Calculated properties

hexagonal AlBO3 in P6_322, no. 182, temperature: 300, grain: 20 / Boltzmann equation in r2SCAN / orientation-averaged phonon thermal conductivity at 300 K from r²SCAN Boltzmann transport calculations: 30.11 W/(m K) / worst-direction phonon thermal conductivity k_ph at 300 K (Boltzmann transport, r2SCAN): 29.65 W/(m K) / κ_L anisotropy (max/min) at 300 K from the r²SCAN phonon BTE: 1.05 / mean fractional phonon linewidth at T = 300 K from r²SCAN Boltzmann transport calculations: 0.69 % / relative coherence contribution to the lattice thermal conductivity at 300 K (BTE, r2SCAN): 1.27 % / r2SCAN orientationally averaged lattice thermal conductivity κ_lat for 20 nm grains at 300 K: 12.0 W/(m K)
triclinic Ca2Hf5O12 (calcium hafnium oxide) in P-1, no. 2 / HSE06 / calculated E_g: 6.0 eV
hexagonal Zr3BeB5 (zirconium beryllium boride) in P-62m, no. 189, (20-21) surface / r2SCAN / E_vac − E_F: 3.8 eV
hexagonal ScTaB4 (scandium tantalum boride) in P6/mmm, no. 191 / r2SCAN, from the Fermi surface / average plasma frequency ω_p: 4.57 eV
hexagonal UB2 (uranium boride) in P6/mmm, no. 191 / r2SCAN / formation energy per atom: -0.6 eV per atom [lab value: formation enthalpy -164.4 kJ/mol (298.15 K, fluorine combustion calorimetry)]
trigonal La6Al16Sn16Sb21 (lanthanum aluminum tin antimonide) in P-3m1, no. 164 / r2SCAN / modulus of elasticity in shear: 28 GPa / Young's modulus of elasticity: 71 GPa
rhombohedral KZnGa3P4 (potassium zinc gallium phosphide) in R3m, no. 160 / PBEsol / volume per atom: 21 A^3/atom
PaSn4 in P4/mmm, (001) surface / PBEsol / E_vac − E_F: 4.4 eV
CuCrS2 in P63mc / r2SCAN+DMFT at 600 K with no U on the anions / photon energy at α = 5 × 10⁴ cm⁻¹ for an insulator in DMFT: 1.0 eV / DMFT solar absorptance of an insulating film 200 nm thick: 84 % / DMFT-calculated linear absorption coefficient for 633 nm light: 34.7 per μm / DMFT reflectance at 633 nm: 40 %
tetragonal PrMo2Si2C in P4/mmm, no. 123 / r2SCAN, with independent particles / extinction coefficient κ of the film at a wavelength of 365 nm: 2.76 / Re(ñ) of the film at 365 nm: 2.73
tetragonal Cs4MnO4 (cesium manganese oxide) in I-4, no. 82 / r2SCAN+U / formation energy per atom: -1.6 eV per atom
monoclinic VO(PO4) in C2, no. 5 / r2SCAN+U / mass density: 3.38 g/cm³ / formation energy with respect to competing phases: 22 meV/atom
cubic RaLuAcTiO6 in F-43m, no. 216 / PBE0 / net magnetic moment μ: 0.0 μB/atom
trigonal LiSiS in P-3m1, no. 164 / HSE06 / calculated direct band gap: 1.53 eV
LuWB4 in Pbam / HSE06 / calculated direct band gap: 0.57 eV
brannerite-type MgV2O6 / r2SCAN+U / net magnetic moment μ: 0.0 μB/atom
orthorhombic CsB2PO6 in Pna2_1, no. 33, ISPIN = 1 / r2SCAN / formation energy per atom: -2.5 eV per atom
Te3Se in C2/m, (20-3) surface / r2SCAN+rVV10 / E_vac − E_F: 5.0 eV
monoclinic VWO4 (vanadium tungsten oxide) in P2/c, no. 13 / r2SCAN+U / net magnetic moment μ: 0.0 μB/atom
rhombohedral Al2(CN2)3 in R-3c, no. 167 / r2SCAN / volume per atom: 11 A^3/atom
MgFeF5 in C2/c / a learned potential, harmonic, on a structure that the potential relaxed and DFT didn't / frequency of the softest zone-centre optic mode with a machine-learning interatomic potential (negative when imaginary): -19 cm^-1 / highest Γ-point phonon frequency without LO-TO splitting (machine-learning potential): 650 cm^-1 / lowest cell-doubling zone-boundary phonon frequency (MLIP, imaginary modes shown as negative): -88 cm^-1 / largest imaginary phonon frequency from a machine-learning potential (given as negative, 0 if none): -88 cm^-1 / phonon ω_max (MLIP): 683 cm^-1
half-Heusler ZrCoBi / G0W0 with spin-orbit coupling / calculated E_g: 1.1 eV
tetragonal ScGeSb in P4/nmm, no. 129 / r2SCAN+rVV10 / net magnetic moment μ: 0.0 μB/atom
tetragonal MgZn2NF3 in P4/mmm, no. 123 / r2SCAN / volume per atom: 11 A^3/atom
cubic Zn4B6O13 in I-43m, no. 217, temperature: 300 / Boltzmann equation in PET-MAD, on a structure that the potential relaxed and DFT didn't / average κ_L at 300 K (MLIP, BTE): 28.81 W/(m K) / κ_ph at 300 K along the most thermally conductive direction, from the BTE using a machine learning potential (MLP): 28.81 W/(m K) / LTC in the most thermally resistive direction at 300 K from the phonon Boltzmann equation with MLIP force constants: 28.81 W/(m K) / κ_ph anisotropy ratio (max/min, 300 K, MLFF + BTE): 1.00 / isotopically pure mean κ_L at 300 K (MLIP, BTE): 29.90 W/(m K) / average phonon linewidth-to-frequency ratio at 300 K from the Boltzmann transport equation with a machine-learned interatomic potential: 0.84 % [lab value: thermal conductivity 30 W/(m K) (298 K)]
cubic Zn4P2Te in Fd-3m, no. 227 / r2SCAN+rVV10 / incompressibility: 70 GPa
orthorhombic In2GeS in Pna2_1, no. 33 / HSE06 / calculated E_g: 0.7 eV
tetragonal intermetallic TaAu2 in I4/mmm, no. 139, (110) surface / r2SCAN+rVV10 / surface energy σ: 1.4 J m⁻²
tetragonal Cs2PtTe4Se12 in P-4b2, no. 117 / r2SCAN+rVV10 / modulus of elasticity in shear: 8 GPa / Young's modulus of elasticity: 22 GPa
monoclinic LiGe3As3 in C2/m, no. 12 / HSE06 / calculated direct band gap: 1.73 eV
cubic AuAt in F-43m, no. 216 / derived from Boltzmann transport at a constant relaxation time (r2SCAN's bands fitted to HSE06's, with spin-orbit coupling), and from Boltzmann transport with scattering in proportion to the density of states (r2SCAN's bands fitted to HSE06's, with spin-orbit coupling) / thermopower of the undoped material at 300 K on which the two transport models agree: -4 μV/K
Ta6WMnFe8Sb8 in F-43m, (110) surface / r2SCAN / surface energy σ: 1.9 J m⁻²